## InCrBr₃ (P2₁/c, No. 14), -1.5% biaxial strain in the (001) plane
rev-vdW-DF2 results
a: 4.062 Å
lattice constant b: 14.57 Å
c: 9.454 Å
D_calc: 4.838 g/cc
average nearest-neighbor distance: 2.663 Å
shortest bond length from Cr to its first coordination sphere: 2.502 Å

## Ge₂Si₃C₃Sn₂ (P3m1, No. 156)
rev-vdW-DF2 results
a: 3.286 Å
c: 17.83 Å
D_calc: 5.011 g/cc
average nearest-neighbor distance: 2.085 Å
shortest bond length from Ge to its first coordination sphere: 2.323 Å
distance from Ge to its farthest first-shell neighbor: 2.727 Å

## CrHf₄NbN₆ (P3̄m1, No. 164), +1.2% uniaxial strain along [0001]
GGA-PBEsol results
a: 3.138 Å
c: 15.10 Å
D_calc: 12.16 g/cc
average nearest-neighbor distance: 2.187 Å
shortest bond length from Nb to its first coordination sphere: 2.231 Å
distance from Nb to its farthest first-shell neighbor: 2.231 Å

## LaYO₃ (Cm, No. 8)
LDA results
a: 14.38 Å
lattice constant b: 3.542 Å
c: 8.800 Å
D_calc: 6.250 g/cc
average nearest-neighbor distance: 2.256 Å
lattice angle β of the conventional cell: 101.2 deg

## KPb₂AsF₂ (P6̄m2, No. 187), at 2 GPa
GGA-PBEsol results
a: 3.867 Å
c: 10.15 Å
D_calc: 7.152 g/cc
average nearest-neighbor distance: 2.781 Å

## TaO₂F (P4₂/mmc, No. 131), -1.5% biaxial strain in the (001) plane
GGA-PBE results
a: 3.918 Å
c: 7.780 Å
D_calc: 6.450 g/cc
average nearest-neighbor distance: 1.952 Å
shortest bond length from O to its first coordination sphere: 1.945 Å
distance from O to its farthest first-shell neighbor: 1.959 Å

## Pt₃Cd₃SnSb (Pm, No. 6), +2% biaxial strain in the (100) plane
GGA-PBE results
a: 6.530 Å
lattice constant b: 3.864 Å
c: 6.897 Å
D_calc: 11.12 g/cc
average nearest-neighbor distance: 2.734 Å
shortest bond length from Sn to its first coordination sphere: 2.634 Å

## Ni₂AuSn (P4/mmm, No. 123)
GGA-PBE results
a: 4.135 Å
c: 3.499 Å
D_calc: 12.02 g/cc
average nearest-neighbor distance: 2.708 Å
shortest bond length from Au to its first coordination sphere: 2.708 Å
distance from Au to its farthest first-shell neighbor: 2.924 Å

## brannerite-type CdV₂O₆ (C2/m, No. 12), +2% biaxial strain in the (010) plane
GGA-PBEsol results
a: 9.564 Å
lattice constant b: 3.496 Å
c: 7.090 Å
D_calc: 4.730 g/cc
average nearest-neighbor distance: 1.781 Å
shortest bond length from V to its first coordination sphere: 1.671 Å
lab value: CdV2O6 (C2/m): a = 9.37, c = 6.955 Å (powder X-ray diffraction, on the paper's own axes); unstrained CdV2O6 (C2/m): density 4280 kg/m³

## NaAgCrF₆ (P321, No. 150)
PBE+U results
a: 9.397 Å
c: 5.054 Å

## Li₅Ca₂Eu₂As₅ (Cmcm, No. 63)
PBE+U results
a: 4.269 Å
lattice constant b: 34.80 Å
c: 8.305 Å

## Al₂PBr (P6̄m2, No. 187), at 2 GPa
rev-vdW-DF2 results
a: 3.744 Å
c: 16.11 Å
D_calc: 2.800 g/cc
average nearest-neighbor distance: 2.409 Å
shortest bond length from Br to its first coordination sphere: 2.372 Å
distance from Br to its farthest first-shell neighbor: 2.372 Å

## Si2GeO6 (C2), +0.75% uniaxial strain along [100]
GGA-PBE results
a: 8.877 Å
lattice constant b: 5.000 Å
c: 5.566 Å
D_calc: 3.022 g/cc
average nearest-neighbor distance: 1.645 Å

## Sr₄Cr₆MoO₁₆ (C2, No. 5)
PBE+U results
a: 13.76 Å
lattice constant b: 10.26 Å
c: 9.749 Å
lattice angle β of the conventional cell: 134.8 deg

## CdZnO₂ (P3m1, No. 156)
GGA-PBEsol results
a: 3.384 Å
c: 11.25 Å
D_calc: 6.243 g/cc
average nearest-neighbor distance: 2.041 Å
shortest bond length from O to its first coordination sphere: 1.942 Å
distance from O to its farthest first-shell neighbor: 2.202 Å

## MgZnSc₄Se₈ (F4̄3m, No. 216)
GGA-PBEsol results
a: 10.99 Å
D_calc: 4.505 g/cc
average nearest-neighbor distance: 2.546 Å